Computed values

When bcc Cr is calculated with DFT-PBE (remark: doubtful), the mean density of states in a window of roughly ±0.2 eV centred on E$_{F}$ is 0.706 states/eV per atom and the average v$_{F}$ is 5.179 10⁵ m/s.

We ran DFT-r2SCAN on SrPbTi$_{2}$O$_{6}$ in P4/mmm (remark: doubtful) and found that its m$_{e}$* is 0.67 m0.

When ordered In$_{0.5}$Ga$_{0.5}$N in P3m1 is calculated with DFT-PBEsol, the calculated E$_{gap}$ is 0.28 eV. Experimentally, In0.5Ga0.5N (alloy, wurtzite, P63mc) has a band gap of 1.75 eV (film, 295 K, optical absorption).

We ran DFT-r2SCAN on Na$_{3}$ScAs$_{2}$ in Cmmm (8 GPa) and found that its volume is 24.4 A^3/atom.

We ran DFT-PBE on ZrCo6Ge6 in P6/mmm (+4.5% shear strain between [0001] and [1-100]) and found that its mean density of states in a window of roughly ±0.4 eV centred on E$_{F}$ is 0.772 states/eV per atom, its strain energy is 7.372 meV atom⁻¹ and its shear stress component is 3.917 GPa.

We ran PBE+D3(BJ) on SnSb$_{2}$P$_{2}$I$_{2}$ in R3m and found that its volume is 26.9 A^3/atom.

We ran DFT-PBE on Ta$_{8}$C$_{5}$ in R-3m (uniaxial [0001] strain of +3%) and found that its volume is 13.4 A^3/atom.

When hexagonal WC in P-6m2 is calculated with DFT-PBE, the volume is 10.5 A^3/atom. Experiment gives it a volume of 10.38 Å³/atom (300 K, diffraction).

When ordered Ge$_{0.875}$Sn$_{0.125}$ in P3m1 is calculated with MS2, the calculated E$_{gap}$ is 0.00 eV. When Ge0.875Sn0.125 (alloy, Fd-3m) is measured, the band gap is 0.46 eV (film, 295 K, photoluminescence peak).

When Mn$_{4}$Sn$_{2}$CN in P-3m1 is calculated with SCAN, the net magnetization is 1.16 μ_B/atom.

We ran DFT-PBE on ordered Si$_{0.5}$Ge$_{0.25}$Sn$_{0.25}$ in Pmm2 (-2.4% (001) biaxial strain) and found that its strain energy is 11.25 meV atom⁻¹ and its mean in-plane normal stress in the tension-positive convention is -3.025 GPa.

We ran DFT-r2SCAN on fcc Au and found that its mean density of states in a window of roughly ±0.2 eV centred on E$_{F}$ is 0.271 states/eV per atom and its average v$_{F}$ is 14.22 10⁵ m/s.